Calculated properties

According to DFT-PBEsol, Co3RuGeSi3 (space group R3) has a theoretical VBM–CBM gap of 0.0 eV. According to DFT (LDA), WTeO6 (space group R-3) has a volume of 12 A^3/atom. According to MACE-MPA-0 (machine-learned potential), TaNb3Ru2 (space group Amm2, #38) has a compression modulus of 240 GPa. According to GLLB-SC, chalcopyrite-type ZnGeP2 has a theoretical VBM–CBM gap of 2.0 eV. Measurements on ZnGeP2 (I-42d) find a band gap of 2.0 eV (single crystal, absorption edge and electroreflectance). At the MACE-MPA-0 (machine-learned potential) level, TiAu3In2 (space group P4/mmm, #123) (remark: without LO-TO splitting) shows a highest Γ-point phonon frequency of 171 cm^-1. According to optPBE-vdW, SrCaCd2 (space group Fm-3m, #225) (lattice fixed to that of SrCaAg2) (remark: without LO-TO splitting) has a highest Γ-point phonon frequency of 165 cm^-1. At the DFT (r2SCAN) level, HfTi5N6 (space group P4/mmm, #123) shows a volume of 10 A^3/atom. At the DFT (r2SCAN) level, Ta2HfSiC4 (space group P3m1, #156) shows a mass density of 9.423 g/cm^3, a mean nearest-neighbor separation of 2.018 Å, a lattice parameter along the a axis of 3.339 Å, a c-axis length of 11.25 Å and a mean Hf-site bond distance (CN = 4) of 2.135 Å. At the hybrid DFT (HSE06) level, Zr4TiHfN6 (space group P3m1, #156) shows a density of states within about 0.4 eV of the Fermi energy of 0.276 states/eV per atom. According to DFT (r2SCAN), Pb4Be2S3Se3 (space group C2/m) has a mean Be-site bond distance (CN = 6) of 2.573 Å. At the hybrid DFT (HSE06) level, IrRhZnAl (space group F-43m, #216) (-1.6% (110) biaxial strain) shows a theoretical VBM–CBM gap of 0.0 eV. According to hybrid DFT (HSE06), Ru2IrCuAl2 (space group F222, #22) has a density of states within about 0.2 eV of the Fermi energy of 0.557 states/eV per atom. At the HSEsol level, VPt5 (space group Cmmm, #65) (lattice fixed to that of TiPt5) shows a theoretical VBM–CBM gap of 0.0 eV. At the r²SCAN+rVV10 level, SrCa2O3 (space group P-3m1, #164) (at 12 gigapascals) shows a volume of 13 A^3/atom. According to DFT (LDA), VP2 (space group C2/m, #12) (uniaxially strained by +1.6% along [001]) has a volume of 13 A^3/atom. According to hybrid DFT (HSE06), MgCd3O4 (space group Cmmm) has a volume of 12 A^3/atom. According to hybrid DFT (HSE06), BiSbO3 (space group Pna2_1, #33) has a theoretical VBM–CBM gap of 3.4 eV. At the DFT-PBEsol level, InCuSn (space group F-43m, #216) (remark: without LO-TO splitting) shows a highest Γ-point phonon frequency of 148 cm^-1. At the DFT (LDA) level, Ga2Te3 (space group Cc, #9) shows a formation energy per atom of -0.3 eV per atom. Measurements on Ga2Te3 (F-43m) find a formation enthalpy of -199 kJ/mol (298 K, calorimetry). According to hybrid DFT (HSE06), MgZn3TeSe3 (space group Pm, #6) has a volume of 25 A^3/atom. At the DFT-PBEsol level, LaSc2Ga2 (space group I4/mmm) shows a density of states within about 0.2 eV of the Fermi energy of 0.862 states/eV per atom, a G_VRH of 37.05 GPa, a Young's modulus (Voigt–Reuss–Hill average) of 94.06 GPa, an elastic stiffness constant C11 of 91.93 GPa, an elastic stiffness constant C12 of 57.61 GPa and an elastic stiffness constant C13 of 46.95 GPa. At the MACE-MPA-0 (machine-learned potential) level, La4Zn2O (space group I4/mmm, #139) shows a formation energy per atom of -1.0 eV per atom. At the hybrid DFT (HSE06) level, V8SiGe3 (space group P422, #89) shows an elastic stiffness constant C33 of 357.7 GPa, an elastic stiffness constant C44 of 99.47 GPa, a ν (Hill average) of 0.303, a polycrystalline longitudinal sound velocity of 6.861 km/s, a transverse sound velocity vt of the polycrystalline aggregate of 3.644 km/s and an elastic Debye temperature θD of 508.5 K. At the MACE-MPA-0 (machine-learned potential) level, Ag2O (space group P4_2/mnm, #136) shows a volume of 17 A^3/atom. When Ag2O (Pn-3m) is measured, the volume is 17.98 Å³/atom (diffraction).